Calculated properties

With HSEsol, we obtain for the (110) surface of CdPdO₂ [Pmna] (3.5 Å film) an ionization potential (IP) of 6.5 eV.
Calculations on neutral Cuᵢ in zinc oxide (36-atom cell, Zn-rich) with MACE-MPA-0+D3(BJ) (machine-learned potential) yield a formation enthalpy of 3.4 eV.
Calculations on the (112̄0) surface of KGdO₂ [R3̄m] (7.0 Å film) with DFT-PBEsol yield an electron affinity χ of 1.3 eV.
With DFT-PBE, we obtain for Au₂MgZnPt₈ [Cm] a N(E) within ~0.4 eV of EF of 0.714 states/eV per atom.
Calculations on Sb_Mo (site 2 of 2) in W₂MoN₃ [P3m1] (1 in 8) with DFT-PBE yield a N(E) within ~0.4 eV of EF of 0.607 states/eV per atom.
With PBE+D3, we obtain for a two-dimensional crystal of Sb₂SSeTe [R3m] (2 layers) a cleavage energy Ecl of 0.5 J m-2.
Calculations on a two-dimensional crystal of niobium diselenide with DFT-PBE yield a vacuum work function of 5.5 eV.
Calculations on SrCuNiAs₂ [F222] with SevenNet-l3i5 (machine-learned potential) yield a ΔE_mix vs. I4/mmm SrNi₂As₂ and I4/mmm SrCu₂As₂ of 6.263 meV atom⁻¹.
With DFT (LDA), we obtain for the (112̄0) surface of rhombohedral aluminum carbide (6.7 Å film) (remark: doubtful: it includes the strain energy of another functional's geometry) a surface formation energy of 2.1 J m-2.
With DFT-r2SCAN, we obtain for La substituting for Y in YScAuGa [P-43m] (1 in 8) (remark: doubtful: it includes the strain energy of another functional's geometry) a ΔE_sub of 0.4 eV.
With DFT-PBEsol, we obtain for the (110) surface of CsLi₂Cl₃ [Cmcm] (21.9 Å film) a mean nearest-neighbour (NN) spacing of 2.512 angstrom, an extent of the slab's atomic coordinates along the surface normal of 20.71 angstrom and a min. internuclear distance of 2.260 angstrom.
With RPBE, we obtain for silver a N(E) within ~0.4 eV of EF of 0.292 states/eV per atom, a Hill-averaged shear modulus GH of 22.75 GPa, an E_VRH of 61.73 GPa, an elastic stiffness constant C11 of 85.70 GPa, an elastic stiffness constant C12 of 64.89 GPa and an elastic stiffness constant C44 of 38.13 GPa. As measured, it has a shear modulus of 29 GPa (fcc), a Young's modulus of 80 GPa (fcc, 293 K), a C11 of 124 GPa (single crystal, 300 K), a C12 of 89.7 GPa (fcc, single crystal, 298 K) and a C44 of 46.1 GPa.
Calculations on a neutral S-on-Te antisite in Li3NbS2Te2 [Cmm2] (32-atom cell, from the pure elements) with DFT-PBEsol yield a formation enthalpy of -1.2 eV.
Calculations on the (0001) surface of hexagonal diamond Sn [P63/mmc] (7.6 Å film, hydrogen-capped) with r2SCAN+SOC yield a calculated smallest direct gap of 0.172 eV. In experiments on bulk Sn (Fd-3m), the band gap is 0 eV (at an unstated temperature).
With DFT-PBEsol, we obtain for TaN [P-62m] a lattice parameter along the a axis of 5.183 angstrom, a c-axis length of 2.899 angstrom, a crystal density of 14.40 g/cm^3, a mean nearest-neighbour (NN) spacing of 2.078 angstrom and a min. internuclear distance of 2.039 angstrom. Experimentally, TaN (P-62m) has a = 5.191, c = 2.906 Å (ε, hexagonal) and a density of 14.36 g/cm³ (hexagonal, theoretical (X-ray) density).
Calculations on RuGeS [Pmn21] with DFT-r2SCAN (remark: doubtful: it includes the strain energy of another functional's geometry) yield a formation energy per atom of -0.5 eV atom⁻¹.